Computed values

Calculations on Bi2RuFeO6 (R3, no. 146) (+1% (0001) biaxial strain, out-of-plane dimension fixed) with GGA-PBEsol yield a mean nearest-neighbour distance of 2.081 Å, a shortest Fe nearest-neighbour distance of 1.985 Å and a maximum distance from Fe to its first-shell neighbors of 2.132 Å.
Calculations on spinel Co3S4 (uniaxial strain ∥ [001]: +1.6%) with DFT-LDA yield a DOS near EF (about ±0.4 eV) of 0.656 states/eV per atom.
With PBE+D3(BJ), we obtain for Hf2ZrSe3Te3 (P3m1) (+0.5% biaxial strain in the (0001) plane) an a of 3.819 Å, a unit-cell parameter c of 19.08 Å, a density of 7.358 g/cc, a mean nearest-neighbour distance of 2.743 Å, a shortest Te nearest-neighbour distance of 2.886 Å and a maximum distance from Te to its first-shell neighbors of 2.905 Å.
Calculations on a nanosheet of InSb3Te6 with HSE06@PBE (remark: doubtful) yield a VBM depth below vacuum of 5.0 eV.
With Stillinger-Weber (force field), we obtain for Cd6S4SeTe (P3m1) a second-order elastic constant C44 of 31.72 GPa, a Poisson's ratio (Hill) of 0.251, a longitudinal sound velocity vl (polycrystalline) of 4.414 km/s, a transverse acoustic velocity vT in polycrystalline form of 2.546 km/s and a Debye temperature derived from elastic moduli of 281.8 K.
Calculations on Ti3W3Zn4 (Amm2, no. 38) with PET-OMAD-S (machine-learned potential) yield a heat of formation of 0.1 eV per atom.
Calculations on MnCoPd3Ni3 (P-4m2, no. 115) with GGA-PBE yield a mean atomic volume of 13 Å3/atom.
With GGA-PBEsol, we obtain for Ti2HfCN2 (C2/m, no. 12) a heat of formation of -1.6 eV per atom.
Calculations on Zr2Nb4C3N3 (P3m1, no. 156) with GGA-PBE yield a DOS near EF (about ±0.4 eV) of 0.299 states/eV per atom.
Calculations on In3AlN4 (Pm, no. 6) (biaxial ε∥ = -1.5%, (001) plane) with r²SCAN yield an electron effective mass of 0.11 m_e.
Calculations on WMoO6 (P4/mmm, no. 123) (P4/mmm chemical order, 33% hetero-pairs) with GGA-PBE yield a DOS near EF (about ±0.4 eV) of 0.131 states/eV per atom and a configurational energy (Fm-3m ordering taken as zero) of -1.161 meV/atom.
Calculations on ZrWC (Ima2) with GGA-PBEsol yield a mean atomic volume of 13 Å3/atom.
Calculations on Li2InSb (P4/mmm) (+1.6% biaxial strain in the (001) plane) with SCAN (remark: doubtful) yield an average Fermi velocity of 10.40 10⁵ m/s.
With SevenNet-l3i5 (machine-learned potential), we obtain for Bi2FeNiO6 (R3, no. 146) a second-order elastic constant C44 of 43.33 GPa, a Poisson's ratio (Hill) of 0.246, a longitudinal sound velocity vl (polycrystalline) of 3.796 km/s, a transverse acoustic velocity vT in polycrystalline form of 2.204 km/s and a Debye temperature derived from elastic moduli of 311.6 K.
Calculations on CdHgZn2S4 (P3m1) with PBE+D3 yield a calculated direct band gap of 0.711 eV.
Calculations on TiV2NbO8 (Pmmm) with SCAN (remark: doubtful: it includes the strain energy of another functional's geometry) yield a heat of formation of -2.9 eV per atom.
Calculations on Pb2Se2VO8Cl (P21, no. 4) (pressure: 2 GPa) with GGA-PBEsol yield a mean atomic volume of 15 Å3/atom. In the lab, Pb2Se2VO8Cl (P21) at ambient pressure shows a volume of 15.75 Å³/atom (293 K, diffraction).
Calculations on Cd5HgS6 (Cm, no. 8) (biaxial ε∥ = +1.5%, (001) plane) with PET-OMat-S+D3(BJ) (machine-learned potential) yield a mean atomic volume of 26 Å3/atom.
Calculations on wurtzite AlN (P63mc) (+1.2% uniaxial strain along [11-20]) with PET-OMat-S+D3(BJ) (machine-learned potential) yield an E_strain of 1.584 meV/atom and a uniaxial stress (tension positive) of 3.862 GPa.
Calculations on AgPd2FeO4 (C2/m, no. 12) (biaxial ε∥ = -3%, (001) plane) with GGA-PBEsol yield a maximum distance from Fe to its first-shell neighbors of 1.873 Å and a (001) out-of-plane strain of 3.608 %.
With GGA-PBEsol, we obtain for InAlN2 (R3m, no. 160) (pressure: 8 GPa) (remark: doubtful) a mean electronic dielectric constant ε∞ of 6.329 and a static refractive index n(0) averaged over directions of 2.516.
Calculations on Hf5CN4 (R-3m, no. 166) with SCAN (remark: doubtful: it includes the strain energy of another functional's geometry) yield a heat of formation of -1.8 eV per atom.
Calculations on a sheet of PtSe2 (+1% uniaxial strain in its plane, at right angles to a shortest lattice vector, other dimensions held) with r²SCAN yield an electron affinity (EA) of 4.4 eV.
With SCAN, we obtain for Zn2PbP2 (P-4m2) a DOS near EF (about ±0.2 eV) of 0.453 states/eV per atom.